First-principles data

## B₃P₂N (space group No. 36)
PBE results
bulk modulus K: 203 GPa

## ZrHfGe₂O₈ (space group No. 82)
MACE-MPA-0 (machine-learned potential) results
bulk modulus K: 210 GPa

## Sn₂Zn₃MgO₈ (space group No. 166)
r2SCAN+D3(BJ)-ATM results
bulk modulus K: 173 GPa

## LiBS₂ (space group No. 122)
PET-OMAD-S (machine-learned potential) results
bulk modulus K: 70 GPa

## TeSe₁₁ (space group No. 5)
PET-OMAD-S+D3(BJ) (machine-learned potential) results
remark: doubtful: it relaxed to a cell whose proportions differ from the given one's by over 8%
bulk modulus K: 47 GPa

## CaCl₂ (space group No. 164)
PBE+D3(BJ) results
bulk modulus K: 17 GPa

## PtCoSi₄ (space group No. 166)
PBE results
bulk modulus K: 161 GPa

## Mo₂WS₂Se₄ (space group No. 8)
PET-OMAD-S+D3(BJ) (machine-learned potential) results
bulk modulus K: 74 GPa

## rock-salt AlAs (space group No. 225)
PET-OMat-S (machine-learned potential) results
bulk modulus K: 73 GPa
experiment: AlAs (zincblende, F-43m): bulk modulus = 77 GPa

## Na₃BSe₂S (space group No. 9)
PET-OMat-S (machine-learned potential) results
bulk modulus K: 14 GPa

## Hf₃Si₃N₈ (space group No. 146)
PBEsol results
bulk modulus K: 159 GPa

## Si₉C (space group No. 44)
PBEsol results
bulk modulus K: 104 GPa

## Cu₂Co₃ (space group No. 12)
MEAM (force field) results
bulk modulus K: 161 GPa

## ilmenite-type ZnSiO₃
PBE results
bulk modulus K: 181 GPa
experiment: bulk modulus = 216 GPa (powder, static compression to 12 GPa)

## Zn₂Cd₂TeSe₃ (space group No. 160)
Stillinger-Weber (force field) results
bulk modulus K: 59 GPa

## SnZnO₃ (space group No. 12)
SevenNet-l3i5 (machine-learned potential) results
bulk modulus K: 72 GPa

## NaLiTa2O6 (space group R3)
MACE-MPA-0 (machine-learned potential) results
bulk modulus K: 71 GPa

## YSc2N3 (space group I4/mmm)
PET-OMAD-S+D3(BJ) (machine-learned potential) results
bulk modulus K: 192 GPa

## Hg₄Cd₄Te₇Se (space group No. 156)
Stillinger-Weber (force field) results
bulk modulus K: 44 GPa

## Pa3Sb4 (space group I-43d)
SevenNet-l3i5 (machine-learned potential) results
bulk modulus K: 77 GPa

## AlGa₂AsN₂ (space group No. 6)
PET-OMat-S (machine-learned potential) results
bulk modulus K: 86 GPa

## MoW₃Si₈ (space group No. 65)
PBE results
bulk modulus K: 215 GPa

## Al3In3Ga2P2As6 (space group Pm)
PET-OMat-S (machine-learned potential) results
bulk modulus K: 61 GPa

## TiZrPbCaO₆ (space group No. 6)
MACE-MPA-0 (machine-learned potential) results
remark: doubtful: it relaxed to a cell whose proportions differ from the given one's by over 8%
bulk modulus K: 74 GPa

## rock-salt InN (space group Fm-3m)
PET-OMAD-S (machine-learned potential) results
bulk modulus K: 172 GPa
experiment: bulk modulus = 170 GPa

## Sr2ZrRuO6 (space group C2/m)
MACE-MPA-0 (machine-learned potential) results
bulk modulus K: 129 GPa

## Au (space group No. 225)
PBEsol results
bulk modulus K: 170 GPa
experiment: bulk modulus = 171 GPa

## Pb₃NiP₄ (space group No. 121)
PBE results
bulk modulus K: 53 GPa

## Nb₄PbCaBa₂O₁₂ (space group No. 139)
SevenNet-0 (machine-learned potential) results
bulk modulus K: 169 GPa

## Ti₂HfN₃ (space group No. 164)
PBEsol results
bulk modulus K: 286 GPa

## ZrTiCN (space group No. 123)
SevenNet-0 (machine-learned potential) results
bulk modulus K: 251 GPa

## Li₄GeS₄ (space group No. 63)
SevenNet-0+D3(BJ) (machine-learned potential) results
bulk modulus K: 39 GPa